First-principles data

Within r2SCAN+U+rVV10, Ga2VO4 [#91] is found to have a maximum local magnetic moment of 2.15 Bohr magnetons, a μ_0M_s of 0.00 T and an energy advantage of parallel spin alignment over the best alternative arrangement of -183 meV per magnetic atom.
Within r2SCAN+U, Na3Fe(BO3)2 [#14] is found to have a maximum local magnetic moment of 3.97 Bohr magnetons, a μ_0M_s of 0.00 T and an energy advantage of parallel spin alignment over the best alternative arrangement of -8 meV per magnetic atom.
Mn3Fe5 [#25] was studied in r²SCAN, where its maximum local magnetic moment equals 3.42 Bohr magnetons, its μ_0M_s equals 0.00 T, its Fermi-level spin polarization magnitude equals 0.00 % and its energy advantage of parallel spin alignment over the best alternative arrangement equals -38 meV per magnetic atom.
Nb6Co16Ge7 [#225] was studied in r²SCAN, where its maximum local magnetic moment equals 1.38 Bohr magnetons, its μ_0M_s equals 0.00 T, its Fermi-level spin polarization magnitude equals 0.00 % and its energy advantage of parallel spin alignment over the best alternative arrangement equals -39 meV per magnetic atom.
Within r²SCAN, ζ-Mn2N [Pbcn] is found to have a maximum local magnetic moment of 3.20 Bohr magnetons, a μ_0M_s of 0.00 T, a Fermi-level spin polarization magnitude of 0.00 % and an energy advantage of parallel spin alignment over the best alternative arrangement of -184 meV per magnetic atom. Experiment gives it an ordered moment of 1.6 μB (orthorhombic, for Mn, 120 K).
Within r2SCAN+U+rVV10, CuMnO2 [C2/m] is found to have a maximum local magnetic moment of 3.34 Bohr magnetons, a μ_0M_s of 0.00 T and an energy advantage of parallel spin alignment over the best alternative arrangement of -32 meV per magnetic atom. When it is measured, the ordered moment is 3.03 μB (for Mn, 4 K, neutron powder diffraction).
Within r2SCAN+U, Sr4V4O11 [#6] is found to have a maximum local magnetic moment of 1.34 Bohr magnetons, a μ_0M_s of 0.30 T and an energy advantage of parallel spin alignment over the best alternative arrangement of 1 meV per magnetic atom.
Within r²SCAN, Fe4Pt [#87] is found to have a maximum local magnetic moment of 2.96 Bohr magnetons, a μ_0M_s of 2.20 T, a Fermi-level spin polarization magnitude of 55 % and an energy advantage of parallel spin alignment over the best alternative arrangement of 128.8 meV per magnetic atom.
Within r2SCAN+U, ZrMoO4 [#141] is found to have a maximum local magnetic moment of 1.31 Bohr magnetons, a μ_0M_s of 0.37 T and an energy advantage of parallel spin alignment over the best alternative arrangement of 1 meV per magnetic atom.
ZrV3O9 [#9] was studied in r2SCAN+U (remark: the magnetic order is undecided), where its maximum local magnetic moment equals 0.58 Bohr magnetons, its μ_0M_s equals 0.05 T and its energy advantage of parallel spin alignment over the best alternative arrangement equals 0.3 meV per magnetic atom.
Within r2SCAN+U, orthorhombic CaVO3 is found to have a maximum local magnetic moment of 0.75 Bohr magnetons, a μ_0M_s of 0.00 T and an energy advantage of parallel spin alignment over the best alternative arrangement of -35 meV per magnetic atom.
MnCo5Ga2 [I4/mmm] was studied in r²SCAN (remark: the magnetic order is undecided), where its maximum local magnetic moment equals 3.26 Bohr magnetons, its μ_0M_s equals 1.31 T, its Fermi-level spin polarization magnitude equals 40 % and its energy advantage of parallel spin alignment over the best alternative arrangement equals 4 meV per magnetic atom.
Cu2NiTeO6 [#24] was studied in r2SCAN+U, where its maximum local magnetic moment equals 1.68 Bohr magnetons, its μ_0M_s equals 0.11 T and its energy advantage of parallel spin alignment over the best alternative arrangement equals -10 meV per magnetic atom.
LaMnSi [P4/nmm] was studied in PBEsol, where its maximum local magnetic moment equals 1.75 Bohr magnetons, its μ_0M_s equals 0.35 T, its Fermi-level spin polarization magnitude equals 71 % and its energy advantage of parallel spin alignment over the best alternative arrangement equals 11 meV per magnetic atom. Experiment gives LaMnSi (P4/nmm) an ordered moment of 3.27 μB (powder, for Mn, 1.4 K, neutron diffraction) and a saturation moment per atom of 0.08 μB (PbFCl type).
Ba(O2)2 [C2/c] was studied in r²SCAN (remark: the magnetic order is undecided), where its maximum local magnetic moment equals 0.42 Bohr magnetons, its μ_0M_s equals 0.32 T and its energy advantage of parallel spin alignment over the best alternative arrangement equals 3 meV per magnetic atom.
Within r²SCAN, LiPr2OsO6 [#14] (remark: 4f moments left out) is found to have a maximum local magnetic moment of 1.34 Bohr magnetons, a μ_0M_s of 0.00 T and an energy advantage of parallel spin alignment over the best alternative arrangement of -21 meV per magnetic atom.